Simulation summary

According to PBE0@PBE, a 2D sheet of gamma-indium monoselenide (3-layer-thick film) has a theoretical electronic band gap of 1.9 eV. In experiments on InSe (R3m), the band gap is 1.47 eV (nanostructure, 5 layers, 300 K, Photoluminescence).
At the RPBE level, In4PAs3 (space group Pm) shows a theoretical electronic band gap of 0.0 eV.
According to DFT (PBE), polar orthorhombic zirconia(100) (film thickness 10.6 Å) has a theoretical electronic band gap of 3.8 eV. As measured, bulk ZrO2 (phase not stated) has a band gap of 5.8 eV.
According to r2SCAN meta-GGA, a (001) film of WMo2 (about 13 Å thick ({110} on the underlying cubic axes), with Ru for the outermost Mo) has a theoretical electronic band gap of 0.0 eV.
At the HSE06@PBE level, CsRbCaZnBr6 (space group #216) shows a theoretical electronic band gap of 3.7 eV.
According to GW (G₀W₀@PBE), rhombohedral lithium niobate (space group #161) has a theoretical electronic band gap of 5.0 eV. Experiment gives it an optical gap of 3.68 eV (direct, stoichiometric composition).
At the MS2 level, ordered Zr0.5Ti0.5O2 (space group #12) shows a theoretical electronic band gap of 3.6 eV. In the lab, Zr0.5Ti0.5O2 (alloy, Pbcn) shows a band gap of 3.65 eV (diffuse reflectance at room temperature).
At the DFT (PBE) level, tin dioxide(0001) (space group #154) (film thickness 8.3 Å) shows a theoretical electronic band gap of 1.8 eV. When SnO2 (phase not stated) is measured, the band gap is 3.5 eV (approximate value, undoped n-type).
According to HSE06@PBE, germanium disulfide (space group #137) has a theoretical electronic band gap of 2.2 eV. Experimentally, GeS2 (amorphous) has an optical gap of 3.07 eV.
According to r2SCAN meta-GGA, the (010) surface of marcasite-type OsP2 (space group Pnnm) (8.8 Å film) has a theoretical electronic band gap of 0.3 eV. Experimentally, bulk OsP2 (Pnnm) has a band gap of 1.2 eV (powder, 300 K, optical reflectance).
According to PBEsol+D3(BJ)-ATM, NaLiNb2O6 (space group #146) has a theoretical electronic band gap of 4.0 eV.
According to r2SCAN meta-GGA, In2AlGaPAs3 (space group #25) has a theoretical electronic band gap of 0.9 eV.
At the DFT (PBE) level, the (110) surface of tetragonal SiS2 (space group I-42d) (8.0 Å film) shows a theoretical electronic band gap of 2.4 eV.
According to HSE06@PBE, a 2D sheet of lead(II) oxide (space group #31) (2-layer-thick film) has a theoretical electronic band gap of 2.9 eV. Measurements on bulk PbO (phase not stated) find a band gap of 2.8 eV.
At the DFT-LDA level, ordered In0.4Ga0.6P(11-20) (space group #160) (film thickness 7.9 Å) shows a theoretical electronic band gap of 1.2 eV. As measured, In0.4Ga0.6P (alloy, F-43m) has an optical gap of 1.85 eV (approximate, 3.5-4 nm film made by ion implantation on GaP(111), optical absorption).
At the DFT (PBE) level, PtNi2Si6 (space group #164) shows a theoretical electronic band gap of 0.0 eV.